Simulation summary

| Formula | Symmetry | Case | Theory | Remark | Result | experimental value |
|---|---|---|---|---|---|---|
| Pb2SSe | - | 2D sheet | rev-vdW-DF2 | doubtful: the k-points may have missed a band edge, or a crossing of bands | electron affinity 3.65 eV | - |
| ZnSiS3 | Cc | +3% uniaxial strain along [001] | SevenNet-l3i5 (machine-learned potential) | - | V/N 22.0 Å³ per atom | - |
| zirconium aluminum carbide (ZrAl5C6) | C2/m | - | MACE-MPA-0 (machine-learned potential) | without LO-TO splitting | highest optical phonon frequency at Γ 648 cm^-1 | - |
| SnGeO4 | Cmmm | - | HSE | - | theoretical minimum direct band gap 2.357 eV | - |
| ZnSiH6 | Imma | - | PET-OMat-S (machine-learned potential) | - | lowest zone-center optical phonon frequency (negative if imaginary) 56.65 cm^-1 | - |
| TaCo2 intermetallic | Fd-3m | under biaxial strain of -0.5% in the (111) plane | EAM (force field) | - | V/N 13.0 Å³ per atom | unstrained TaCo2 (Fd-3m): volume = 12.59 Å³/atom (diffraction) |
| scandium indium gallium oxide (Sc2InGaO6) | R3 | - | MACE-MPA-0 (machine-learned potential) | - | K0 166 GPa | - |
| Al10P8SbAs | Pm | - | DFT-LDA | - | hole eff. mass (directional harmonic avg.) 0.312 mₑ | - |
| lead zirconium tin oxide (Pb2ZrSnO6) | I4mm | - | SevenNet-0 (machine-learned potential) | without LO-TO splitting | highest optical phonon frequency at Γ 746 cm^-1 | - |
| NaBaCeSbO6 | F-43m | -1.5% uniaxial deformation along [111] | r2SCANh | - | theoretical minimum direct band gap 3.427 eV | - |
| V4GeSn3 | P2/m | - | PET-OMat-S (machine-learned potential) | - | lowest zone-center optical phonon frequency (negative if imaginary) -71.32 cm^-1 | - |
| Bi2SeTe2 | R-3m | - | PBE+D3(BJ) | - | ΔEf -0.30 eV per atom | formation enthalpy = -112 kJ/mol |
| Fe2Co2N | P4/mmm | at 10 GPa | LAK | - | DOS near EF (about ±0.2 eV) 0.533 states/eV per atom; spin polarization P close to the Fermi level -73.49 %; max. atomic spin moment ms 2.839 μ_B | - |
| indium gallium oxide (InGa3O6) | R3 | under biaxial strain of -2% in the (0001) plane | GGA-PBEsol | doubtful | hole eff. mass (directional harmonic avg.) 1.377 mₑ | - |
| WSSe | P-6m2 | - | rev-vdW-DF2 | - | V/N 19.2 Å³ per atom | - |
| Ge3S4Se2 | - | 2D sheet, at the lattice parameters of Sn3S4Se2 | GGA-PBEsol | doubtful | E_vac − E_VBM 6.35 eV | - |
| hafnium titanium oxide (HfTi3O8) | Cm | +2.25% shear, axes [100] and [010] | GFN1-xTB (tight binding) | - | E_strained − E_unstrained 0.587 meV/atom; tangential stress 0.787 GPa | - |
| MnPtPdNi intermetallic | Pmmm | - | RPBE | - | net spin moment 1.17 μB per atom | - |
| copper iron vanadium oxide (CuFeVO4) | C222_1 | - | r²SCAN | - | theoretical band gap on the k-point mesh, which may exceed the true gap (0 if below 0.1 eV) 0.52 eV | - |
| indium gallium aluminum nitride (In4Ga3AlN8) | P-4 | - | GFN1-xTB (tight binding) | - | K0 87 GPa | - |
| chromium molybdenum nitride (CrMoN2) | P3m1 | -3% uniaxial deformation along [1-100] | DFT-LDA | - | DOS near EF (about ±0.4 eV) 0.549 states/eV per atom | - |
| SiGe7 | P-43m | -0.5% biaxial strain in the (001) plane | GGA-PBE | - | crystallographic density Dx 4.806 g/cc; average nearest-neighbor distance 2.453 angstrom; minimum first-shell distance around Ge 2.437 angstrom; longest center-to-vertex distance in the Ge coordination polyhedron 2.480 angstrom | - |
| Ge3Si5 | P3m1 | under biaxial strain of -2% in the (0001) plane | HSE | - | theoretical minimum direct band gap 1.368 eV | - |
| silver copper oxide (AgCu3O2) | Cmce | -1% uniaxial deformation along [100] | PBEsol0 | - | theoretical bandgap 2.52 eV | - |